First-principles data

| Crystal | Symmetry | Method | Result | measured |
|---|---|---|---|---|
| tetragonal Ca2Pt4InGa3 | P-4m2, #115 | DFT-r2SCAN | Ga 4s electron count per atom (filled states) 1.3; occupied Ga 4s band center relative to the Fermi level -6.85 eV; Ga 4p electron count per atom (filled states) 2.4; occupied Ga 4p band center relative to the Fermi level -3.53 eV | - |
| Sc7Cu2Se2 | Imm2 | DFT-r2SCAN | Sc 3d electron count per atom (filled states) 1.9; occupied Sc 3d band center relative to the Fermi level -1.55 eV; Cu 3d electron count per atom (filled states) 9.6; occupied Cu 3d band center relative to the Fermi level -3.58 eV; Se 4p electron count per atom (filled states) 4.8; occupied Se 4p band center relative to the Fermi level -4.97 eV | - |
| hexagonal K3DySi2O7 | P63/mcm, #193 | DFT-r2SCAN | volume per atom 15.5 A^3/atom | volume 15.52 Å³/atom (diffraction) |
| orthorhombic Cd2ZnSe2S | Cmc21, #36 | r²SCAN + spin-orbit coupling | valence-band split-off energy 0.26 eV; valence-band spin splitting 0.00 meV; energy separation of the spin-split conduction bands 0.00 meV | - |
| tetragonal SrRhAl4Si2 | P4/mmm, #123 | DFT-r2SCAN | bare conduction-electron plasma energy E_p 3.54 eV; unscreened plasma energy (minimum over polarisation directions) 2.87 eV; lowest plasmon frequency 15.44 eV; fraction of incident sunlight absorbed by an opaque specimen 47 %; visible transmittance T_vis at a film thickness of 10 nm 20 %; width of the hyperbolic region 0.00 eV | - |
| triclinic C13H13BrN2O3 | P-1, #2 | r²SCAN+rVV10 | calculated minimum direct band gap 4.12 eV | - |
| tetragonal Ba5Zn4In | P4/mmm, #123 | DFT-r2SCAN | reflectance at 450 nm 65 %; reflectance at 550 nm 62 %; reflectance at 633 nm 57 %; reflectance at 650 nm 56 % | - |
| ScTiFeCo | F-43m | DFT-r2SCAN | formation energy per atom -0.17 eV/atom | - |
| tetragonal CeCo2As2 | I4/mmm, #139 | DFT-r2SCAN | density ρ 8.17 g/cm^3 | - |
| tetragonal K2Sc2P2O | I4/mmm, #139 | r²SCAN shifted to the HSE06 gap | calculated blueshift of the absorption onset from the bandgap 0.32 eV; direct optical absorption onset E_onset at 10 μm⁻¹ 2.13 eV; direct contribution to the absorption coefficient at 589 nm 6.2 per μm; ideal solar cell efficiency for a 0.5 μm thick absorber with direct absorption only 16.4 % | - |
| WRu3 | P-6m2 | DFT-r2SCAN | bulk modulus K 328 GPa | - |
| monoclinic Sr2MnTaO6 | C2/m, #12 | r²SCAN+U shifted to the HSE06 gap | static refractive index n(0) 2.13; high-frequency dielectric constant ε_∞ 4.55; real part of the complex refractive index at 589 nm 2.25; optical birefringence (λ → ∞) 0.040; Δn(589 nm) 0.090; direct optical absorption onset E_onset at 1 μm⁻¹ 2.60 eV | - |